Calculated properties

## trigonal V3BaS6Cl2 (P321)
r2SCAN+rVV10 results
atomic volume: 20.9 A^3/atom

## monoclinic Fe2KSbO5 (C2/c)
r2SCAN+U results
ΔEf: -1.64 eV atom⁻¹

## tetragonal Ga8CoHf2 (P4/mmm)
r2SCAN results
shear modulus: 47 GPa
Young modulus: 125 GPa

## monoclinic Ti2O3 (C2/m)
r2SCAN results
atomic volume: 10.5 A^3/atom
experimental value: Ti2O3 (R-3c): volume 10.53 Å³/atom (diffraction)

## monoclinic MgSr2Si2O7 (P21/c)
HSE06 results
magnetic moment per atom: 0.00 μ_B/atom

## triclinic CoBaSiO4 (P1)
r2SCAN+U results
magnetic moment per atom: 0.00 μ_B/atom

## orthorhombic PbS (Pnma)
r2SCAN+rVV10 results
magnetic moment per atom: 0.00 μ_B/atom

## cubic IrNaCs2H6 (Fm-3m)
PBE results
calculated minimum direct band gap: 1.84 eV

## hexagonal Gd4KO2N3 (P63/mmc)
r2SCAN results
ΔEf: -2.23 eV atom⁻¹

## orthorhombic NiSe (Pca21)
r2SCAN results
largest atomic magnetic moment: 1.08 μB
μ_0M_s: 0.00 T
energy advantage of parallel spin alignment over the best alternative arrangement: -42 meV per magnetic atom

## Ba3CoNb2O9 (P-3m1)
PBEsol+DMFT at 600 K, paramagnetic results
highest DMFT-calculated instantaneous local moment along the quantization axis: 2.89 μB
largest PM-state long-lived site magnetic moment along one axis calculated with DMFT: 2.9 μB
paramagnetic bandgap Eg calculated with DMFT: 2.2 eV

## orthorhombic CoMg2O3 (Immm), gap: HSE06, wavelength: 400, thickness: 500
r2SCAN+U with independent particles and HSE06's gap results
high-frequency dielectric constant ε∞ in the independent-particle approximation: 3.36